Simulation summary

Calculations on InAlAsSb (#11) (cell parameters taken from InAlPSb) with DFT-HSE06 yield a density of electronic states g(E) within roughly 0.2 eV on either side of the Fermi level of 0.242 states/eV per atom.
With DFT-HSE06, we obtain for double perovskite Sr₂AlNbO₆ (under biaxial strain of +2.25% in the (111) plane, other dimensions fixed) (remark: doubtful: the result may have an error that comes from the set-up or the analysis) a CBM effective mass of 0.93 mₑ.
With DFT-PBEsol, we obtain for Ca2IrPtO6 (P-3m1) a density of electronic states g(E) within roughly 0.2 eV on either side of the Fermi level of 0.600 states/eV per atom.
Calculations on CsAlTe₂ (#71) (under 6 GPa) with DFT-PBEsol yield a volume per atom of 30.9 A^3/atom.
Calculations on CsO₂Cl (#63) (+1.5% equibiaxial strain in (100)) with PET-OMat-S (machine-learned potential) yield a volume per atom of 25.3 A^3/atom.
Calculations on GaAl₃P₃Bi (#160) with HISS+SOC yield a computed bandgap of 0.75 eV.
Calculations on C₄H₆I₂N₂Zn (#63) (under 2 GPa) with r²SCAN+D3(BJ) yield a cell parameter a of 8.243 angstrom, a b-axis lattice constant of 10.45 angstrom, a c of 10.19 angstrom, a mass density of 3.038 g/cm3, a nearest-neighbor distance averaged over all atoms of 1.353 angstrom and a d_min(I–first shell) of 2.515 angstrom. When C4H6I2N2Zn (Cmcm) is measured, a = 8.705, b = 11.391, c = 10.512 Å (220 K, diffraction, on the paper's own axes).
With N12, we obtain for Zr3MoSe6 (R-3) a density of electronic states g(E) within roughly 0.2 eV on either side of the Fermi level of 0.525 states/eV per atom, a spin polarisation of the electronic states near the Fermi level of -13.96 % and a highest spin moment of any atom of 0.865 Bohr magnetons.
Calculations on Ta₃W₂Mo₄ (#164) with EAM (force field) (remark: without LO-TO splitting) yield an ω_max(Γ) of 238 cm-1.
With DFT-PBEsol, we obtain for Na₂ScSbS₄ (#10) a static dielectric constant κ of 25.8.
Calculations on PdAuAl₂ (#225) with EAM (force field) yield a highest Γ-point phonon frequency of the simulation cell of 217.6 cm-1 and an energy per atom referenced to the P-3m1 structure of -246.2 meV per atom.
Calculations on Ba₅SSe₄ (#71) with DFT-r2SCAN yield a direction-averaged hole mass m_h (harmonic mean) of 0.553 mₑ.
With PET-OMat-S (machine-learned potential), we obtain for Mn2PdAu3 (Cmmm) (remark: doubtful: it relaxed to a cell whose proportions differ from the given one's by over 8%) a volume per atom of 16.5 A^3/atom.
Calculations on CuAlTe₂ (#31) with DFT-PBEsol yield a K_0 of 55 GPa.
With DFT-r2SCAN, we obtain for Sc2Ti6AsP3 (Amm2) a density of electronic states g(E) within roughly 0.4 eV on either side of the Fermi level of 0.747 states/eV per atom.
Calculations on Ta2Au3 (I4/mmm) (+2% uniaxial strain along [100]) with DFT-PBEsol yield a computed bandgap of 0.00 eV.
Calculations on RuCo₂NiPtAl₅ (#38) with MACE-MPA-0 (machine-learned potential) yield a volume per atom of 12.8 A^3/atom.
Calculations on VPt₃ (#221) (+2% equibiaxial strain in (001)) with r²SCAN-L yield a volume per atom of 15.4 A^3/atom. When unstrained VPt3 (Pm-3m) is measured, the volume is 14.59 Å³/atom (diffraction).
Calculations on SrAg2Sn3 (P6/mmm) (on the lattice of SrAg2Al3) with PET-OMat-S (machine-learned potential) yield an elastic stiffness c44 of 31.09 GPa, a Voigt-Reuss-Hill Poisson ratio ν_VRH of 0.375, an aggregate compressional wave velocity V_P of 4.769 km/s, a v_t (polycrystal) of 2.132 km/s and a θ_D from the mean sound velocity of 261.1 K.
With PET-OMat-S (machine-learned potential), we obtain for PbCdSn₂Te₄ (#74) a formation enthalpy of -0.32 eV per atom.
Calculations on Sr₂Sb₃AsP₂ (#1) with DFT-PBEsol yield a density of electronic states g(E) within roughly 0.2 eV on either side of the Fermi level of 0.078 states/eV per atom.
Calculations on VO (#166) (input structure in space group R-3m) with DFT-HSE06 yield a formation enthalpy of -1.71 eV per atom. When VO (Fm-3m) is measured, the formation enthalpy is -100 kcal/mol (298 K).
With SevenNet-l3i5 (machine-learned potential), we obtain for In3SbAs2 (Imm2) a formation enthalpy of -0.19 eV per atom.
Calculations on FeCo₄Cu₃ (#47) (+2% equibiaxial strain in (100)) with PET-OMat-S (machine-learned potential) yield a ΔE vs. the undeformed cell of 3.919 meV per atom and a direction-averaged in-plane stress σ_ip (positive for tension) of 2.465 GPa.